Computed values

Q: What does PET-OMAD-S (machine-learned potential) give for tetragonal ordered Cd$_{0.2}$Zn$_{0.8}$Te (I$\bar{4}$m2) (uniaxial strain ε = +1% along [001])?
A: The mean atomic volume is 29.3 Å^3/atom.

Q: What does PET-OMat-S (machine-learned potential) give for orthorhombic GeSi$_{2}$O$_{6}$ (C222) (uniaxial strain ε = -0.5% along [001])?
A: The mean atomic volume is 14.9 Å^3/atom.

Q: What does SevenNet-0+D3(BJ) (machine-learned potential) give for orthorhombic ordered BaZr$_{0.5}$Ti$_{0.5}$O$_{3}$ (Pmm2) ((001)-plane biaxial strain: -3%)?
A: The mean atomic volume is 13.9 Å^3/atom.

Task: estimate the PBE result for 2H delafossite CuInO$_{2}$ ((0001)-plane biaxial strain: +2.4%).
Answer: mean atomic volume 14.7 Å^3/atom
As measured, unstrained CuInO2 (R-3m) has a volume of 13.60 Å³/atom (diffraction).